formula; symmetry; case; observed; method; remark; static k value
KNaSn2Br6; R3; -; -; DFT (r2SCAN); -; 10.5
ordered MgS₀.₂₅Te₀.₇₅; Cm, monoclinic; +1% (001) biaxial strain; -; DFT (r2SCAN); -; 7.4
SiO₂; C2, monoclinic; -; SiO2 (amorphous): static permittivity 3.9 (298 K); DFT (PBEsol); -; 3.9
Ba₃Al₃Ge₂SbO₁₄; P321, trigonal; constrained to the Ba₃Ga₃Ge₂SbO₁₄ lattice; -; DFT (r2SCAN); -; 9.6
CsIrO2; P-3m1; -; -; r2SCAN+D3(BJ)-ATM; -; 13.6
Rb₂BaCd₂O₄; C2/m, monoclinic; -; -; DFT (r2SCAN); -; 10.6
Sr2TaNbF14; Pm; +1.5% biaxial strain in the (001) plane; -; DFT (r2SCAN); -; 9.0
Ba₂HgO₂Br₂; C2/m, monoclinic; +2.4% uniaxial deformation along [001]; -; DFT (r2SCAN); -; 10.1
K₂Mg₃GeP₄; C222, orthorhombic; -; -; DFT (PBEsol); doubtful; 15.1
rhombohedral LaAlO₃; R-3c, rhombohedral; -; static permittivity 23 (rhombohedral perovskite, 298 K); DFT (r2SCAN); -; 26.9
rocksalt SrO; Fm-3m, cubic; -; static permittivity 13.3 (273 K, dielectric measurement at 2 MHz); r2SCAN+D4; -; 16.7
SnS₂; Pna2₁, orthorhombic; -; SnS2 (P-3m1): static permittivity 6.2 (along c, infrared reflectivity); DFT (r2SCAN); -; 8.8
Ba₄MgS₅; R-3m, rhombohedral; -; -; DFT (PBEsol); -; 17.6
Cs₂PbBr₄; C2/m, monoclinic; -2% (010) biaxial strain; -; DFT (r2SCAN); -; 13.7
Be₂Sn₂P₃As; C2, monoclinic; -2.4% (001) biaxial strain; -; DFT (PBEsol); doubtful; 13.7
Rb₂SCl₆; Fm-3m, cubic; +0.5% uniaxial deformation along [111]; -; DFT (r2SCAN); -; 7.9